First-principles data

GGA-PBEsol predicts that magnesium sesquicarbide (Mg2C3) (#12) ([001] axis strained uniaxially by +1.2%) has a lowest zone-center optical phonon frequency (negative if imaginary) of 229.5 cm^-1.

SevenNet-0 (machine-learned potential) predicts that CoNi2Fe3 (#12) has a Debye temperature from elastic wave velocities of 358.4 K.

SCAN gives ZrTiSi (P4/nmm) (remark: doubtful: it includes the strain energy of another functional's geometry) an E_form of -0.81 eV/atom.

optB88-vdW gives B2Ga2Al3Sb7 (R3m) (remark: doubtful: it includes the strain energy of another functional's geometry) an E_form of 0.10 eV/atom.

vdW-DF3-opt2 gives Zr3In3Al2 (#189) a density of states N(E) averaged over approximately EF ± 0.2 eV of 0.641 states/eV per atom.

GGA-PBEsol gives TaSiC2 (#186) an E_form of 0.10 eV/atom.

LDA+SOC gives ScNaSe2 (#160) a calculated band gap of 1.14 eV.

MS2 predicts that Ga2GeSe (#122) (at 4 GPa) has a calculated band gap of 1.08 eV.

r2SCAN-L predicts that YPd2AlGa2 (P-3m1) has an E_form of -0.73 eV/atom.

rigid-ion Morse (force field) predicts that magnesium metasilicate (MgSiO3) (#155) (at 8 GPa) has a cell volume per atom of 8.8 Å^3/atom. In experiments on MgSiO3 (Pbca) at ambient pressure, the volume is 10.39 Å³/atom (diffraction).

PET-MAD-S 1.6 (machine-learned potential) gives Ca2MgAl6C6 (P-31m) a mean phonon thermal conductivity κph at a temperature of 300 K of 9.005 W m-1 K-1, a lattice contribution to the thermal conductivity normal to the c axis at 300 K of 10.44 W m-1 K-1, a lattice thermal conductivity in the c direction at 300 K of 6.139 W m-1 K-1 and a directionally averaged lattice thermal conductivity at 300 K without isotope scattering of 9.149 W m-1 K-1.

GGA-PBEsol predicts that Sn3Si7 (I-4m2) (at 0.5 GPa) has a cell volume per atom of 23.6 Å^3/atom.

LDA gives MgBeZn2S4 (#160) an electron effective mass m* of 0.22 m_0.

r2SCAN+D3(BJ) gives Ti2NbSn (#225) an E_form of -0.33 eV/atom.

MACE-MPA-0 (machine-learned potential) predicts that SrNiAlGe2 (#107) (remark: without LO-TO splitting) has a maximum zone-center phonon frequency (no LO-TO splitting) of 294 cm^-1.

HSE predicts that InAl4N2P3 (R3m) (+3% biaxial strain in the (10-10) plane, other dimensions held) has a calculated band gap of 0.23 eV.

PET-OMat-S (machine-learned potential) gives Cu2SnTe3 (#44) (at 4.5 GPa) a lowest zone-center optical phonon frequency (negative if imaginary) of 34.57 cm^-1.

EAM (force field) predicts that Au3Ag2 (C2/m) (+2.4% biaxial strain in the (001) plane, other dimensions held) has an energy relative to the unstrained structure of 16.19 meV per atom and a mean in-plane normal stress in the tension-positive convention of 5.876 GPa.

mTASK predicts that CsC4N3 (#2) (remark: doubtful) has a hole effective mass (harmonic mean over directions) of 4.890 m_0.

PBEsol+D3 gives Hg2ZnSeTe2 (#119) a C44 of 20.51 GPa, an isotropic Poisson ratio (VRH) of 0.369, a longitudinal wave velocity of the polycrystalline aggregate of 3.089 km/s, a polycrystalline shear wave velocity of 1.409 km/s and a Debye temperature from elastic wave velocities of 153.2 K.

optB88-vdW predicts that LiCu3 (#25) (at the lattice parameters of PdCu3) has a density of states N(E) averaged over approximately EF ± 0.2 eV of 0.309 states/eV per atom.

PET-MAD-S 1.6 (machine-learned potential) predicts that MgCd3Pd6Si2 (R3m) has an E_form of -0.54 eV/atom.

CHGNet 0.3.0 (machine-learned potential) gives B3 zinc(II) oxide (uniaxial strain ∥ [110]: -2.4%, transverse dimensions constant) (remark: without LO-TO splitting) a maximum zone-center phonon frequency (no LO-TO splitting) of 359 cm^-1. When ZnO (P63mc) is measured, the highest zone-centre phonon is 552 cm⁻¹ (the silent B1 mode, at 10 K, by inelastic neutron scattering, on a single crystal).

SevenNet-l3i5+D3(BJ) (machine-learned potential) predicts that TeSeO4 (C2221) has a max. Γ phonon freq. (computed cell) of 783.6 cm^-1.

r2SCAN+D3(BJ) predicts that Sn2SiS2Se4 (P3m1) has a cell volume per atom of 23.5 Å^3/atom.

WC gives hexagonal diamond Si (P63/mmc) (+0.5% uniaxial strain along [0001]) an energy relative to the unstrained structure of 0.308 meV per atom and a stress along the uniaxial loading direction (positive for tension) of 0.963 GPa.

GGA-PBEsol gives KNa2P (#225) an E_form of -0.28 eV/atom.

r²SCAN gives InGa2AlSb2As2 (#8) ([001] axis strained uniaxially by -2%) an energy relative to the unstrained structure of 3.170 meV per atom and a stress along the uniaxial loading direction (positive for tension) of -1.855 GPa.

r²SCAN predicts that Ti4AuAg (#65) has an E_form of -0.23 eV/atom.

HISS gives YScCSe (#187) a lowest zone-center optical phonon frequency (negative if imaginary) of 84.31 cm^-1.

HISS gives rutile stannic oxide (sheared by +2.4% between the [001] and [110] axes) a calculated minimum direct band gap of 4.382 eV, an energy relative to the unstrained structure of 2.368 meV per atom and a shear stress σs of 2.688 GPa. Measurements on SnO2 (P42/mnm) find a band gap of 3.7 eV (n-type).

r²SCAN predicts that α-titanium (#194) has a density of states N(E) averaged over approximately EF ± 0.2 eV of 0.932 states/eV per atom and a Fermi-surface average of vF of 3.113 10⁵ m/s.